Calculated properties

Q: What does DFT-r2SCAN give for LaPd2Al3 (space group P6/mmm)?
A: The C33 is 210.9 GPa, the C44 is 58.59 GPa, the polycrystalline Poisson's ratio ν (Hill average) is 0.281, the longitudinal acoustic velocity (polycrystalline average) is 5.447 km/s, the speed of sound (shear waves, polycrystal) is 3.004 km/s and the Debye temperature (elastic) is 375.9 K.

Q: What does DFT-HSE06 give for an ultrathin sheet of Bi3AsSe3Te3?
A: The calculated minimum direct band gap is 1.421 eV.

Q: What does DFT-PBEsol give for calcite-type strontium carbonate ([1-100] axis strained by +3%, remaining dimensions unchanged) (remark: doubtful)?
A: The harmonic average of the effective mass of holes over crystal directions is 2.509 m_e.

Q: What does SevenNet-0 (machine-learned potential) give for ordered Sn0.125Si0.875C (space group Pm)?
A: The isotropic shear modulus μ (Hill approximation) is 112.3 GPa, the aggregate Young's modulus Y (VRH) is 283.9 GPa, the polycrystalline Poisson's ratio ν (Hill average) is 0.264, the calculated Vickers hardness (empirical relation) is 16.96 GPa, the longitudinal acoustic velocity (polycrystalline average) is 9.596 km/s and the speed of sound (shear waves, polycrystal) is 5.435 km/s.

Task: estimate the DFT-PBE result for wurtzite CuI (space group P63mc).
Answer: atomic volume 28 Å3/atom
In experiments on it, the volume is 28.51 Å³/atom (diffraction).

Q: What does DFT (LDA) give for ordered Hf0.25Zr0.75O2 (space group R-3m)?
A: The calculated minimum direct band gap is 3.629 eV.

Task: estimate the DFT-PBEsol result for TaNb5N6 (space group C2/m) (ε_biax = +2% in the (001) plane).
Answer: atomic volume 11 Å3/atom

Q: What does DFT-PBEsol give for a sheet of GaSe?
A: The effective mass of electrons is 0.15 m_e.

Task: estimate the DFT-PBEsol result for Li2FeCuO4 (space group I-4m2).
Answer: near-Fermi-level density of states (DOS, window half-width ≈ 0.2 eV) 0.564 states/eV per atom, spin polarization near the Fermi level -27.40 % and largest local spin magnetic moment μ_spin 2.791 Bohr magnetons

Task: estimate the MACE-MPA-0 (machine-learned potential) result for In2BAlSbAs3 (space group Cm).
Answer: softest optical mode frequency at q = 0 (negative if unstable) 42.46 1/cm

Q: What does SevenNet-l3i5 (machine-learned potential) give for CNTS (Cu2NiSnS4) (space group I-4) (ε_biax = -1.5% in the (001) plane)?
A: The ΔE vs. the undeformed cell is 1.406 meV atom⁻¹ and the average in-plane normal stress (+ tensile, − compressive) is -0.780 GPa.

Task: estimate the PBEsol+D3(BJ) result for ordered Cd0.75Zn0.25Se (space group P-43m).
Answer: isotropic shear modulus μ (Hill approximation) 16.88 GPa, aggregate Young's modulus Y (VRH) 46.29 GPa, C11 72.49 GPa, C12 53.67 GPa and C44 24.95 GPa

Task: estimate the DFT-HSE06 result for HfSSe (space group P3m1) (-1.2% biaxial strain in the (0001) plane).
Answer: calculated minimum direct band gap 2.251 eV

Q: What does GLLB-SC give for rock-salt NaF (space group Fm-3m) (-2% biaxial strain in the (001) plane)?
A: The calculated minimum direct band gap is 12.70 eV.
Experimentally, unstrained NaF (Fm-3m) has a band gap of 11.5 eV (approximate value).

Task: estimate the vdW-DF-C09 result for marcasite-type ruthenium diantimonide (ε_biax = -1.2% in the (001) plane).
Answer: softest optical mode frequency at q = 0 (negative if unstable) 89.44 1/cm

Task: estimate the PET-OMat-S (machine-learned potential) result for InAlGa2S6 (space group Cm) (+0.75% uniaxial strain along [010]).
Answer: ΔE vs. the undeformed cell 0.371 meV atom⁻¹ and uniaxial stress (tension positive) 0.773 GPa

Q: What does DFT (LDA) give for rock-salt AgCl (space group Fm-3m) (+0.5% biaxial strain in the (001) plane)?
A: The atomic volume is 19 Å3/atom.
In experiments on unstrained AgCl (Fm-3m), the volume is 21.33 Å³/atom (diffraction).

Q: What does MACE-MPA-0 (machine-learned potential) give for SrAg2Si2 (space group I4/mmm) (at 2 GPa)?
A: The atomic volume is 20 Å3/atom.
As measured, SrAg2Si2 (I4/mmm) at ambient pressure has a volume of 20.11 Å³/atom (diffraction).

Task: estimate the HSE06@PBE result for tin(II) oxide (SnO) (space group Cmce) (initial space group Cmce).
Answer: calculated band-gap energy 2.1 eV
Experimentally, SnO (P4/nmm) has a band gap of 0.7 eV.

Task: estimate the DFT-PBE result for 15R-ZnS (space group R3m) (remark: without LO-TO splitting).
Answer: highest Γ-point phonon frequency 325 1/cm
Measurements on ZnS (F-43m) find a highest zone-centre phonon of 277 cm⁻¹ (Raman scattering at room temperature).

Q: What does DFT-PBEsol give for ScAl2B5N8 (space group Cm)?
A: The atomic volume is 8 Å3/atom.

Q: What does DFT-r2SCAN give for trigonal Te (space group P3121) (+2% biaxial strain in the (0001) plane)?
A: The harmonic average of the effective mass of holes over crystal directions is 0.254 m_e, the ΔE vs. the undeformed cell is 1.320 meV atom⁻¹ and the average in-plane normal stress (+ tensile, − compressive) is 0.277 GPa.
Measurements on unstrained Te (P3121) find a hole mass of 0.19 m_e (density-of-states).

Task: estimate the WC result for zirconium(IV) silicate (ZrSiO4) (space group F-43m).
Answer: bulk modulus B 106 GPa
As measured, ZrSiO4 (zircon, I41/amd) has a bulk modulus of 233.3 GPa (293 K, resonant ultrasound spectroscopy).

Task: estimate the DFT-PBEsol result for Cu3In2AlO6 (space group C2/m) (+3% equibiaxial strain in (001), other strain components zero).
Answer: average nearest-neighbour interatomic distance 1.936 Å, shortest Al–neighbor distance in the first coordination shell 1.920 Å and maximum distance from Al to its first-shell neighbors 2.060 Å

Task: estimate the DFT (LDA) result for delta-hafnium(III) nitride (remark: doubtful).
Answer: average Fermi velocity 11.11 10⁵ m/s

Task: estimate the r²SCAN+rVV10 result for MoSSe (space group P-6m2) ([11-20] axis strained by -1.5%, remaining dimensions unchanged).
Answer: calculated minimum direct band gap 1.089 eV

Task: estimate the DFT-HSE06 result for PbO-type ferrous telluride.
Answer: calculated band-gap energy 0.0 eV

Q: What does DFT (LDA) give for TaSiC2 (space group P-4m2)?
A: The total density of states (TDOS) at E_F is 0.512 states/eV per atom and the average Fermi velocity is 4.060 10⁵ m/s.

Q: What does DFT-r2SCAN give for Mn4O3S3 (space group R32) (+3% biaxial strain in the (0001) plane)?
A: The largest local spin magnetic moment μ_spin is 4.352 Bohr magnetons.

Q: What does DFT-PBE give for NdMn2B2 (space group Fddd)?
A: The lattice parameter a is 6.196 Å, the b is 9.061 Å and the lattice constant c is 9.634 Å.

Q: What does MACE-MPA-0+D3(BJ) (machine-learned potential) give for Ga2Al2SiO8 (space group Cm) (ε_biax = +0.75% in the (001) plane)?
A: The atomic volume is 10 Å3/atom.

Task: estimate the MACE-MPA-0 (machine-learned potential) result for Pb2TiSiO6 (space group P4/mmm) (at 2.5 GPa).
Answer: atomic volume 11 Å3/atom